Computed values

At the LDA level, AlBAs₂ (R3m, rhombohedral) (+3% uniaxial strain along [0001], other dimensions held) (remark: without LO-TO splitting) shows a top zone-centre optical mode of 605 1/cm. Experiment gives MnAl6 (Cmcm) a formation enthalpy of -86.65 kJ/mol, or -0.1283 eV/atom. According to PET-OMat-S (machine-learned potential), orthorhombic MnAl₆ has a ΔH_f of -0.18 eV atom⁻¹. According to PBEsol, Tl (elemental thallium) (P6₃/mmc, hexagonal) (+1% biaxial strain in the (0001) plane) (remark: doubtful: the k-mesh, or the interpolation on it, may be too coarse; without LO-TO splitting) has a top zone-centre optical mode of 87 1/cm. According to r2SCAN+rVV10, Mo₂STe₃ (Imm2, orthorhombic) has a hole conductivity effective mass (directional harmonic mean) of 1.426 m_0. At the PBEsol level, Cd₅Zn₂SSe₆ (R3m, rhombohedral) (+4.5% biaxial strain in the (10-10) plane, other dimensions held) shows an average distance from each atom to its closest neighbor of 2.589 angstrom, a shortest bond length from S to its first coordination sphere of 2.594 angstrom and a longest S–neighbour distance in the first coordination sphere of 2.626 angstrom. According to PBEsol, MnFeCo₂ (P4mm, tetragonal) (-1% uniaxial strain along [100]) (remark: doubtful) has a unit-cell edge length c of 6.993 angstrom, a D_calc of 9.328 g/cc, an average distance from each atom to its closest neighbor of 2.403 angstrom, a shortest bond length from Co to its first coordination sphere of 2.403 angstrom, a longest Co–neighbour distance in the first coordination sphere of 2.457 angstrom and a mean strain normal to the load axis of 0.166 %. According to PBEsol, a free-standing 2D crystal of TaSe₂ (tantalum(IV) selenide) (+3% uniaxial strain along a shortest lattice vector) has a density of electronic states g(E) within roughly 0.2 eV on either side of the Fermi level of 0.775 states/eV per atom, a strain-induced change in total energy of 7.765 meV/atom and a 2D uniaxial stress σ (positive in tension) of 2.423 N/m. At the rigid-ion Morse (force field) level, Ruddlesden-Popper dibarium stannate (I4/mmm, tetragonal) (+3% biaxial strain in the (110) plane, other dimensions held) shows a strain-induced change in total energy of 20.21 meV/atom and a mean in-plane stress (negative in compression) of 6.026 GPa. At the PBE level, GaAl₂BP₄ (Pm, monoclinic) (+1% biaxial strain in the (001) plane) shows a strain-induced change in total energy of 1.673 meV/atom and a mean in-plane stress (negative in compression) of 1.493 GPa. At the MACE-MPA-0+D3(BJ) (machine-learned potential) level, a free-standing 2D crystal of Sc₂Se₂Te (+1.2% biaxial strain in its plane) shows a wavenumber of the lowest-lying optical phonon at the Brillouin zone centre (negative if imaginary) of 58.26 1/cm. As measured, In0.5Ga0.5N (alloy, wurtzite, P63mc) has a band gap of 1.75 eV (film, 295 K, optical absorption). According to GW (G0W0 from PBE), InGaN₂ (P3m1, trigonal) (-1.5% biaxial strain in the (0001) plane) has a calculated direct band gap of 1.090 eV. According to PBE+U, TlCdVF7 (Cmcm) has an a of 6.754 angstrom, a lattice parameter b of 10.96 angstrom and a unit-cell edge length c of 8.401 angstrom.